{"formula": "SnGeSb4Te8", "sg": "R-3m", "xc": "HSE06", "calculated band-gap energy [eV]": 0.49}
{"formula": "Hf3TiCN3", "sg": "I4mm", "xc": "MACE-MPA-0 (machine-learned potential)", "remark": "without LO-TO splitting", "highest optical phonon frequency at Γ [1/cm]": 554}
{"formula": "MnPSe3", "sg": "R-3", "case": "+3% shear strain between [11-20] and [1-100]", "xc": "rev-vdW-DF2", "remark": "doubtful", "electron band mass [mₑ]": 2.05}
{"formula": "rocksalt cesium iodide", "case": "biaxial ε∥ = -3%, (001) plane", "xc": "PBE", "volume per atom [A^3/atom]": 57.6, "observed": "unstrained CsI (Pm-3m): volume 47.62 Å³/atom (diffraction)"}
{"formula": "C11b NbSi2", "sg": "I4/mmm", "xc": "PBE", "DOS near EF (about ±0.2 eV) [states/eV per atom]": 0.314, "mean Fermi velocity ⟨vF⟩ [10⁵ m/s]": 6.682}
{"formula": "BaSrNb2O6", "sg": "P4/mmm", "case": "under 10 GPa", "xc": "r²SCAN", "lattice parameter a [Å]": 4.005, "c-axis length [Å]": 8.004, "D_calc [g/cc]": 6.556, "average nearest-neighbor distance ⟨dNN⟩ [Å]": 2.158, "shortest Nb–neighbor distance in the first coordination shell [Å]": 1.975, "d_max from Nb to its first coordination shell [Å]": 2.027}
{"formula": "LiOH (lithium hydroxide)", "sg": "P4/nmm", "case": "-2.4% uniaxial strain parallel to [110]", "xc": "PBEsol+D3(BJ)-ATM", "strain energy [meV/atom]": 1.199, "uniaxial stress (+ tensile, − compressive) [GPa]": -1.952}
{"formula": "Pb6SSe2Te3", "sg": "C2", "case": "+1.6% biaxial strain in the (100) plane", "xc": "PBE", "lattice parameter a [Å]": 7.706, "b-axis length [Å]": 13.82, "c-axis length [Å]": 7.922, "D_calc [g/cc]": 7.604, "average nearest-neighbor distance ⟨dNN⟩ [Å]": 3.019, "shortest Pb–neighbor distance in the first coordination shell [Å]": 2.870}
{"formula": "NbP (niobium phosphide)", "sg": "I41md", "xc": "AM05", "G_VRH [GPa]": 112.5, "isotropic Young's modulus in the Voigt–Reuss–Hill (VRH) scheme [GPa]": 285.5, "elastic stiffness c11 [GPa]": 350.2, "elastic stiffness c12 [GPa]": 171.2, "elastic stiffness c13 [GPa]": 139.9, "elastic stiffness c33 [GPa]": 276.0, "observed": "C11 350 GPa (tetragonal non-centrosymmetric, single crystal, 77 K, ultrasound pulse-echo), C33 270 GPa (tetragonal non-centrosymmetric, single crystal, 77 K, ultrasound pulse-echo)"}
{"formula": "ScGaN2", "sg": "R-3m", "case": "constrained to the ScInN2 lattice", "xc": "AM05", "calculated band-gap energy [eV]": 1.41}
{"formula": "Hf3Zr3Al6C10", "sg": "P-3m1", "xc": "PBEsol", "calculated band-gap energy [eV]": 0.00}
{"formula": "Ru4Cu3Al3", "sg": "C2/m", "case": "(001) biaxial strain, ε∥ = +3%, ε⊥ = 0", "xc": "PBEsol", "DOS near EF (about ±0.2 eV) [states/eV per atom]": 0.869, "strain energy [meV/atom]": 27.56, "average of the two in-plane principal stresses (tension taken as positive) [GPa]": 10.71}
{"formula": "MgCd2ZnO4", "sg": "Pm", "case": "biaxial ε∥ = +0.8%, (100) plane", "xc": "PBEsol", "d_max from Cd to its first coordination shell [Å]": 2.257, "relative change in the (100) interplanar spacing [%]": -1.595}
{"formula": "In3GaS4", "sg": "I422", "xc": "PET-OMAD-S (machine-learned potential)", "volume per atom [A^3/atom]": 22.9}
{"formula": "HfSiGe2", "sg": "P-4m2", "xc": "PBEsol", "volume per atom [A^3/atom]": 24.5}
{"formula": "In2B2P3As", "sg": "Pmm2", "case": "biaxial ε∥ = +0.75%, (100) plane", "xc": "PBEsol", "lattice parameter a [Å]": 3.540, "b-axis length [Å]": 7.313, "c-axis length [Å]": 5.641, "D_calc [g/cc]": 4.765, "average nearest-neighbor distance ⟨dNN⟩ [Å]": 2.178, "shortest In–neighbor distance in the first coordination shell [Å]": 2.487}